At the DFT-r2SCAN level, the orthorhombic Ge1 Hf1 Pt1(013) surface (Pnma, no. 62) shows a workfunction of 4.43 eV.
In the lab, BaIrO3 (C2/m) shows a net moment of 0.006 μB/atom (a weak ferromagnet's, saturated only at 20 T, at 5 K). At the DFT-r2SCAN level, monoclinic barium iridium trioxide (C2/m, no. 12) (remark: the magnetic order is undecided) shows a net magnetic moment μ of 0.00 μ_B/atom.
According to r²SCANh, rhombohedral Mo1 O12 Sc6 (R-3, no. 148) has a calculated electronic band gap of 3.67 eV.
According to DFT-HSE06, cubic Mg1 Se4 Y2 (Fd-3m, no. 227) has a calculated minimum vertical gap between the valence and conduction bands of 2.18 eV and a calculated E_g (with SOC) of 2.04 eV.
At the r²SCAN+rVV10 level, orthorhombic Pm2 Te1 Tl1 (Cmcm, no. 63) (remark: 4f levels left out) shows a calculated electronic band gap of 0.00 eV.
At the DFT-r2SCAN level, rhombohedral Ag12 Al5 Ca2 (R-3m, no. 166) shows an E_form of -0.17 eV per atom.
According to DFT-r2SCAN, the (001) surface of La5RuTe4 (I4/m) (remark: on (001), with the saddle 0.07 eV below the gas) has a r2SCAN activation energy for H2 dissociation from the gas phase of 0 eV.
At the DFT-r2SCAN level, the orthorhombic K1 S3 Sc1 Zn1(010) surface (Cmcm, no. 63) shows a valence band maximum below the vacuum level of 3.16 eV.
At the DFT-r2SCAN level, tetragonal Al4 Cu8 La1 (I4/mmm, no. 139) shows a calculated electronic band gap of 0.00 eV.
At the DFT-r2SCAN level, the trigonal Cs1 O8 Sc1 W2(0001) surface (P-3m1, no. 164) (remark: on (0001), next to Cs, O and W) shows a dissociation barrier of adsorbed H2 (r2SCAN) of 1.75 eV, a r2SCAN activation energy for H2 dissociation from the gas phase of 1.689 eV and a r2SCAN transition-state energy for H2 dissociation of 1.69 eV.
According to DFT-r2SCAN, Sr7Pa4ZrF44 (P1) has a mean atomic volume of 15.7 Å³/atom.
At the DFT-r2SCAN level, orthorhombic Cr1 Hf16 N16 Sc7 (Fmmm, no. 69) (spin-paired calculation) shows a mean atomic volume of 13.8 Å³/atom.
Measurements on Tl (P63/mmc) find a volume of 28.57 Å³/atom (297 K, diffraction). According to r²SCAN+rVV10, hcp thallium metal has a mean atomic volume of 29.0 Å³/atom.
At the DFT-r2SCAN level, Rh2SnBi (P-6m2) shows an E_form of -0.34 eV per atom.
At the G0W0 with spin-orbit coupling level, tetragonal Mg3 Te4 Zn1 (P-4m2, no. 115) shows a calculated electronic band gap of 3.22 eV.
At the MS2 level, tetragonal Ga1 Pd9 Sn2 (I4mm, no. 107) shows a mean atomic volume of 15.4 Å³/atom.